DFT results

cubic potassium fluoride (space group Fm-3m)
functional: PET-OMAD-S (machine-learned potential)
remark: without LO-TO splitting
maximum zone-center phonon frequency (no LO-TO splitting): 175 1/cm
lab value: highest zone-centre phonon = 185.8 cm⁻¹

trigonal BaMg<sub>2</sub>Sb<sub>2</sub> (space group P-3m1), at a pressure of 3 GPa
functional: LAK
m<sub>e</sub>*: 0.35 m₀